Simulation summary

NaAgO [I4/mmm, #139] by HSE06 => calculated E_gap 2.41 eV
ThCo2As2 [P4/nmm, #129] by r²SCAN (remark: the magnetic order is undecided) => highest magnetic moment on any atom 1.02 μB, magnetic polarization J 0.00 T, Fermi-level spin polarization magnitude 0.0 %, energy advantage of parallel spin alignment over the best alternative arrangement -1 meV per magnetic atom
KMn5O10 [C2/m, #12] by r2SCAN+U => density 3.33 g/cm3, E_compound − E_competing phases 48 meV per atom
LiNiFeCl6 [Pnn2, #34] by r2SCAN+U => magnetic moment 0.00 μB/atom
Li6PdBr8 [I4/mmm, #139], non-spin-polarized by r²SCAN => E_f -1.45 eV atom⁻¹
O3-potassium chromium disulfide by r2SCAN+rVV10 => density 3.20 g/cm3, E_compound − E_competing phases -67 meV per atom, E_coh 3.99 eV atom⁻¹
NiBe3 [Fm-3m, #225] by r²SCAN => magnetic moment 0.00 μB/atom
Sc4Ni3Ge4 [C2/m] by r²SCAN => magnetic moment 0.00 μB/atom
Zr2Ta3OsSi2 [P4/mmm, #123] by PBE => density 11.19 g/cm3, E_compound − E_competing phases 129 meV per atom, E_coh 7.31 eV atom⁻¹, density of states at the Fermi level 0.62 per eV per atom
2H-YCuO2 [P63/mmc, #194] by PBE => density 4.90 g/cm3, E_compound − E_competing phases -2 meV per atom, E_coh 5.87 eV atom⁻¹
MgMn3NCl5 [P-1, #2] by r2SCAN+U+rVV10 => calculated minimum direct band gap 2.59 eV
potassium tetrahydroaluminate [I41/a, #88] by r²SCAN => E_f -0.27 eV atom⁻¹ [experiment: KAlH4 (Pnma): formation enthalpy -183.7 kJ/mol (single crystal, 298 K)]
KSiB3 [R-3m] by DD-r2SCANH => calculated E_gap 3.36 eV
LiVFeSi [F-43m, #216] by r²SCAN => shear modulus 124 GPa, modulus of elasticity 305 GPa
Ba2ZnO2Br2 [I4/mmm, #139] by r²SCAN => calculated E_gap 1.92 eV
Ca3Co5O10 [Cm] by r2SCAN+U => E_f -1.87 eV atom⁻¹
Rb3TaTe4 [P-421c] by PBE => magnetic moment 0.00 μB/atom
CsAgCl2 [Cmcm, #63] by r²SCAN => average volume per atom 30.1 Å3/atom [experiment: volume 29.84 Å³/atom (diffraction)]
Ba2LuUO6 [Fm-3m, #225] by PBE => density 7.84 g/cm3, E_compound − E_competing phases -57 meV per atom, E_coh 6.53 eV atom⁻¹
iridarsenite (IrAs2) [P21/c] by r2SCAN+rVV10 => average volume per atom 17.5 Å3/atom [experiment: volume 17.34 Å³/atom (diffraction)]
Na2AgTaS4 [I-42m, #121] by r2SCAN+rVV10 => average volume per atom 25.7 Å3/atom
Ba3P4 [Fdd2, #43] by HSE06 => calculated minimum direct band gap 1.09 eV
VCr2Si6 [C222] by PBE => average volume per atom 12.2 Å3/atom
TlMnHI2 [P4/mmm] by r2SCAN+U+rVV10 => E_f -0.45 eV atom⁻¹
LiLa2FeO6 [R-3, #148] by r2SCAN+rVV10 => E_f -2.85 eV atom⁻¹
LiBC2O6 [C2, #5] by r2SCAN+D4 => E_f -1.81 eV atom⁻¹
Lu3O3(BO3) [P21/m, #11] by PBE => average volume per atom 13.0 Å3/atom
La2BiI [R-3m, #166] by r²SCAN => highest magnetic moment on any atom 0.22 μB, magnetic polarization J 0.00 T, Fermi-level spin polarization magnitude 0.0 %, energy advantage of parallel spin alignment over the best alternative arrangement -9.6 meV per magnetic atom
Cs2AgCuO4 [Amm2, #38] by r²SCAN => average volume per atom 23.2 Å3/atom
CsZnAuS2 [Cmme] by r2SCAN+rVV10 => E_f -0.94 eV atom⁻¹
K2BaGeS4 [Cmc21, #36] by PBE => E_f -1.23 eV atom⁻¹
SrPbZr2S6 [Pmc21, #26] by r²SCAN => incompressibility 77 GPa